Computed values

monoclinic LiRh2O4 (space group P2/m); r²SCAN; shear modulus G 43 GPa; Young's modulus of elasticity 111 GPa
Li4Sc3Zr7Ir8Cu3Sn6Sb4 (space group Pm); r²SCAN; shear modulus G 68 GPa; Young's modulus of elasticity 174 GPa
cubic NiCuZnAl (space group F-43m); r²SCAN; shear modulus G 57 GPa; Young's modulus of elasticity 151 GPa
orthorhombic GaSbO4 (space group Pnc2); r2SCAN+rVV10; shear modulus G 107 GPa; Young's modulus of elasticity 277 GPa
tetragonal La4AlTe3 (space group I4/mmm); r²SCAN; shear modulus G 28 GPa; Young's modulus of elasticity 72 GPa
orthorhombic Ru7IrB16 (space group Imm2); r²SCAN; shear modulus G 164 GPa; Young's modulus of elasticity 416 GPa
hexagonal Ir2Sn3 (space group P63/mmc); r²SCAN; shear modulus G 53 GPa; Young's modulus of elasticity 143 GPa
monoclinic RbF·H2O (space group C2/m); r²SCAN; shear modulus G 8 GPa; Young's modulus of elasticity 21 GPa
orthorhombic K2CdO2 (space group Pbcn); r2SCAN+rVV10; shear modulus G 18 GPa; Young's modulus of elasticity 49 GPa
tetragonal Na2ZrAl5Si2 (space group I4/mmm); r2SCAN+rVV10; shear modulus G 30 GPa; Young's modulus of elasticity 74 GPa
monoclinic KSc21Te32 (space group P2/m); r2SCAN+rVV10; shear modulus G 28 GPa; Young's modulus of elasticity 68 GPa
monoclinic SrNd2Ga2O7 (space group P21/c); r²SCAN; shear modulus G 44 GPa; Young's modulus of elasticity 115 GPa
rock-salt ZnS (space group Fm-3m); r²SCAN; shear modulus G 54 GPa; Young's modulus of elasticity 138 GPa [measured: ZnS (F-43m): shear modulus 31.5 GPa (295 K, Voigt-Reuss-Hill average of measured elastic constants); ZnS (zincblende, F-43m): Young's modulus 75 GPa]
tetragonal SmRh2Ge2 (space group I4/mmm); r²SCAN; shear modulus G 73 GPa; Young's modulus of elasticity 188 GPa
MgSO4 (space group I41/amd); r²SCAN; shear modulus G 50 GPa; Young's modulus of elasticity 129 GPa
hexagonal NiTiTe3 (space group P63mc); r2SCAN+rVV10; shear modulus G 18 GPa; Young's modulus of elasticity 48 GPa